DFT results

With MACE-MPA-0 (machine-learned potential), we obtain for NiAs-type CoAs a volume of 13.9 Å^3/atom. As measured, CoAs (Cmcm) has a volume of 13.43 Å³/atom (diffraction).